Computed values

HfTiNi2Si2 [Pmn2_1, orthorhombic] by r2SCAN meta-GGA => ΔEf -0.89 eV/atom
Ru2CoNi2Al5 [P4/mmm, tetragonal], Fe incorporated on the Ru sublattice (Fe(Ru)), 1 in 8 by DFT (PBEsol) => DOS near EF (about ±0.4 eV) 0.521 states/eV per atom, degree of spin polarisation around EF -3.48 %, M_tot per cell 2.426 μ_B, largest local spin magnetic moment μ_spin 0.686 μ_B
IrPd2Zn5 [I4/mmm, tetragonal] by DFT (PBEsol) => cell volume per atom 13.6 Å^3/atom
Sc5CoNi4 [P4/mmm, tetragonal], (110) face, 4.4 Å film by HISS (remark: doubtful: it includes the strain energy of another functional's geometry) => specific surface energy 1.56 J/m²
ordered Sn0.2Ge0.2Si0.6 [R-3m, rhombohedral], Bi incorporated on the Sn sublattice (Bi(Sn)), 1 in 6 by PET-MAD-S 1.6 (machine-learned potential) => ΔE_sub 0.93 eV
HNiOCl [R3m, rhombohedral], (010) face, 6.5 Å film by DFT (PBEsol) => film thickness measured between the outermost atomic centers 5.475 angstrom, minimum nearest-neighbour distance 0.981 angstrom
VTaO4 [I4_1md, tetragonal] by r2SCAN meta-GGA => lattice parameter along the a axis 6.614 angstrom, cell parameter along the c axis 6.057 angstrom
Sc3ZrN4 [Cmmm, orthorhombic], neutral vacancy on the Zr sublattice (V(Zr)), 32-atom cell, from the pure elements by PET-OMat-S (machine-learned potential) => formation enthalpy 5.35 eV
antifluorite Mg2C, Rh incorporated on the Mg sublattice (Rh(Mg)), 2.5% Rh by r2SCAN meta-GGA (remark: doubtful: the cell's symmetry or starting geometry may have kept it from a lower structure) => lattice parameter along the a axis 5.418 angstrom, average distance from the dopant site to its 4 nearest neighbors 2.393 angstrom, change in average atomic volume -0.239 %
WSnS4 [Pmmn, orthorhombic], two-dimensional structure, 1 layer by r2SCAN+rVV10+SOC => DOS near EF (about ±0.2 eV) 0.269 states/eV per atom
Ca2Cu3AlGe4 [P-4m2, tetragonal], Ga incorporated on the Ge sublattice (Ga(Ge)) (site 2 of 3), 25% Ga by r2SCAN meta-GGA => lattice parameter along the a axis 4.028 angstrom, cell parameter along the c axis 10.82 angstrom, average distance from the dopant site to its 4 nearest neighbors 2.492 angstrom, change in average atomic volume -0.633 %
Zr6GaBi2 [P-62m], neutral Zr vacancy (12-fold site), 27-atom cell, from the pure elements by DFT-LDA (remark: doubtful: it includes the strain energy of another functional's geometry) => formation enthalpy 2.85 eV
RuRhAl12 [Amm2, orthorhombic], neutral vacancy on the Rh sublattice (V(Rh)), 56-atom cell, from the pure elements by BEEF-vdW (remark: doubtful: it includes the strain energy of another functional's geometry) => formation enthalpy 3.37 eV
PdNi3GeSi3 [Pm, monoclinic], neutral vacancy on the Ge sublattice (V(Ge)), 32-atom cell by GAM => DOS near EF (about ±0.4 eV) 0.321 states/eV per atom
LaRhC2 [P4_1, tetragonal], Pd incorporated on the Rh sublattice (Pd(Rh)), 1 in 8 by PET-OMat-S (machine-learned potential) => ΔE_sub 0.40 eV
Sc3Hf2ZrN6 [C2/m] by SG4 => DOS near EF (about ±0.4 eV) 0.235 states/eV per atom
Y3RuAl3Sn2 [P-62m] by DFT (PBEsol) => single-crystal elastic constant C33 165.8 GPa, single-crystal elastic constant C44 81.71 GPa, Poisson's ratio νH in the Hill approximation 0.230, longitudinal acoustic velocity (polycrystalline average) 5.232 km s⁻¹, speed of sound (shear waves, polycrystal) 3.100 km s⁻¹, Debye temperature from elastic constants 368.6 K
V5Cr4 [I4/mmm, tetragonal], (110) face, 6.1 Å film by DFT (PBEsol) => workfunction 4.91 eV
Pd6CuIn5 [C2/m, monoclinic], neutral vacancy on the In sublattice (V(In)) (site 2 of 3), 24-atom cell, from the pure elements by DFT (PBEsol) (remark: doubtful) => formation enthalpy 1.78 eV
La3Cu [Imm2, orthorhombic] by DFT (PBEsol) => compression modulus 37 GPa
VTaC2 [C2/m, monoclinic], (100) face, 12.9 Å film by vdW-DF => DOS near EF (about ±0.2 eV) 0.444 states/eV per atom
PbCdSn2Te4 [Pmmm] by HSE06 hybrid DFT => calculated band gap 0.00 eV
Be12Pd [I4/mmm, tetragonal], Ni incorporated on the Pd sublattice (Ni(Pd)), 1 in 4 by r2SCAN meta-GGA => lattice parameter along the a axis 7.237 angstrom, cell parameter along the c axis 4.166 angstrom, average distance from the dopant site to its 20 nearest neighbors 2.642 angstrom, change in average atomic volume -0.885 %
ZnCN2 [C2] by DD-PBE0 => calculated max. energy gap near EF 5.828 eV, calculated E_gap (HOMO-LUMO) 5.828 eV; vs measured: ZnCN2 (I-42d): band gap = 4.32 eV (indirect gap)
YScInAl [F-43m, cubic] by TASK => DOS near EF (about ±0.4 eV) 0.427 states/eV per atom
CrGa2Sb2 [Ibam, orthorhombic], (010) face, 17.5 Å film by optB86b-vdW => workfunction 4.60 eV
Au2Zn2Al, thin (010)-oriented layer, about 14 Å thick (on the ordered crystal's own axes), with Pd for the outermost Au by HSE06 hybrid DFT => calculated band gap 0.00 eV
Ti4Al7Ge [P-1, triclinic], close pair by HSE06 hybrid DFT (remark: doubtful: it includes the strain energy of another functional's geometry) => E_int of the pair (< 0 for attraction) 0.217 eV
InVO4 [Cmcm, orthorhombic], Pd incorporated on the vanadium sublattice (Pd(V)), 1 in 6 by r2SCAN+D3(BJ)-ATM => M_tot per cell 1 μ_B, largest local spin magnetic moment μ_spin 0.358 μ_B
monoclinic HfO2, Cd incorporated on the Hf sublattice (Cd(Hf)), 12.5% Cd by DFT (PBEsol) => M_tot per cell 2 μ_B, largest local spin magnetic moment μ_spin 0.358 μ_B
La2GaSi3 [Fmmm, orthorhombic] by r2SCAN meta-GGA => DOS near EF (about ±0.4 eV) 0.567 states/eV per atom
Ba6Sr2Pd [Fm-3m, cubic], (111) face, 7.2 Å film by HISS => calculated band gap 0.00 eV